Computed values

When the (1$\bar{1}$0) face of triclinic SrLa$_{3}$Cr$_{2}$Ru$_{2}$O$_{12}$ (space group #1) is calculated with DFT-r2SCAN, the surface energy is 1.49 J/m².
When orthorhombic CALYO (CaYAlO$_{4}$) (space group #62) is calculated with DFT-r2SCAN, the volume is 13.7 Å³ per atom.
When rhombohedral Rb$_{12}$Sc$_{3}$In$_{11}$O$_{26}$ (space group #146) is calculated with DFT-r2SCAN, the net magnetic moment is 0.00 μB per atom.
When the He interstitial (He$_\text{i}$) in rock-salt lanthanum monoxide (space group #225) is calculated with DFT-r2SCAN, the binding energy of one added He atom is -1.79 eV, the volume that one added He atom takes up is 5.7 Å³ and the change of the cell's net moment with one He atom added is 0.00 μB.
In experiments on NbO2 (I41/a), the volume is 11.68 Å³/atom (diffraction). When orthorhombic niobium dioxide (NbO$_{2}$) (space group #33) is calculated with DFT-r2SCAN, the volume is 11.7 Å³ per atom.
When cubic Hf$_{3}$SiO$_{8}$ (space group #215) is calculated with r2SCAN+rVV10, the net magnetic moment is 0.00 μB per atom.
We ran SCAN on tetragonal KNaLa$_{2}$V$_{2}$O$_{8}$ (space group #99) and found that its density is 5.05 g/cm³.
We ran DFT-HSE06 on tetragonal Li$_{2}$CaGd$_{4}$Mg$_{4}$Si$_{4}$O$_{16}$F$_{8}$ (space group #98) and found that its calculated least direct gap is 5.92 eV, its density is 4.72 g/cm³ and its energy above competing phases is 26 meV/atom.
When T2-MgAl$_{2}$C$_{2}$ (space group #164) is calculated with DD-r2SCANH, the excess of the least direct gap over the band gap by DD-r2SCANH is 1.34 eV.
We ran r2SCAN+rVV10 on a neutral I vacancy in CsBa2BiI2 (space group P-3m1) (I-rich) and found that its formation energy is 3.78 eV.
When interstitial H in BeAl2SnN4 (space group Pmn21) is calculated with DFT-r2SCAN, the binding energy of one added H atom is -2.09 eV, the volume that one added H atom takes up is 10.1 Å³ and the change of the cell's net moment with one H atom added is 0.94 μB.
We ran DFT-r2SCAN on trigonal V$_{14}$Cd$_{3}$C$_{7}$ (space group #164) (face: (0 1 8)) and found that its mean surface energy of the equilibrium shape is 0.65 J/m², its share of the equilibrium shape on its main form of face is 79 %, its flatness of the equilibrium shape is 8.02, its elongation of the equilibrium shape is 1, its sphericity of the equilibrium shape is 0.48 and its share of the equilibrium shape on {018} is 21 %.